Simulation summary

Crystal; Symmetry; System; Method; Remark; Result; experiment
ordered CsHf0.5Zr0.5Br3; #164; -; RPBE; -; volume per atom 36 Å^3/atom; -
MgHgZnS3; P3m1; -0.8% biaxial strain in the (0001) plane; MACE-MPA-0 (machine-learned potential); -; volume per atom 23 Å^3/atom; -
fluorite cadmium difluoride; #225; (111) biaxial strain, ε = -1%; PBE; -; "lowest q = 0 optical phonon frequency ν_opt (minus sign if imaginary) 188.3 cm^-1; average high-frequency dielectric constant 2.815; n_avg (long-wavelength limit, mean over directions) 1.678; signed birefringence (nε − nω) -0.003"; "unstrained CdF2 (Fm-3m): refractive index = 1.56 (at 589 nm, 298 K); unstrained CdF2 (fluorite, Fm-3m): electronic permittivity = 2.4 (80 K)"
Al2 Ni1 Ru1; #123; sheared by +1.5% between the [100] and [001] axes; PBEsol; -; theoretical energy gap 0.0 eV; -
NiS (nickel sulphide); #216; -; LDA; -; volume per atom 15 Å^3/atom; NiS (R3m): volume = 14.02 Å³/atom (diffraction)
Pt1 S8 Sn1 Zr2; #15; -; revPBE; doubtful: it includes the strain energy of another functional's geometry; E_form -0.9 eV/atom; -
Mn1 O4 Pb1; #65; in the unit cell of MnSnO4; HSE06; -; magnetization M 0.5 Bohr magnetons per atom; -
In1 N3 Sc2; #164; (0001) biaxial strain, ε = +3%; LDA; -; "a-axis lattice constant 3.287 Å; c-axis lattice parameter 7.568 Å; density 5.786 g/cm³; mean nearest-neighbor separation 2.260 Å; minimum first-shell distance around N 2.242 Å; longest N–neighbour distance in the first coordination sphere 2.320 Å"; -
ordered Ga0.5Al1.5NP; #6; -; PET-OMat-S (machine-learned potential); -; "arithmetic mean of the Voigt and Reuss shear moduli 66.30 GPa; aggregate Young's modulus Y (VRH) 167.4 GPa; Poisson's ratio from the Hill-averaged bulk and shear moduli 0.262; calculated Vickers hardness (empirical relation) 10.01 GPa; vL (polycrystal) 7.909 km s⁻¹; S-wave velocity of the polycrystalline material 4.491 km s⁻¹"; -
B1 Nb1 O4; #65; -; B3LYP; -; theoretical smallest direct gap 2.692 eV; -
BiTaTe4; P-6m2; -2.25% uniaxial strain along [11-20], other dimensions held; optB88-vdW; -; electronic density of states near the Fermi level (within about 0.2 eV) 0.868 states/eV per atom; -
SrPbSnTiO6; I-4; +1.5% biaxial strain in the (100) plane; PBE; doubtful; me* 0.59 m_e; -
ordered K0.5Li0.5S; #194; -; PBEsol; -; volume per atom 23 Å^3/atom; -
C2 Hf1 Nb1; #123; -; PET-MAD-S 1.6 (machine-learned potential); -; lowest q = 0 optical phonon frequency ν_opt (minus sign if imaginary) 160.3 cm^-1; -
ordered InHf0.5Ti0.5Si; #164; -; PBE; -; E_form 0.1 eV/atom; -
Pb1 S2 Zn1; #160; -; MACE-MPA-0 (machine-learned potential); -; E_form -0.5 eV/atom; -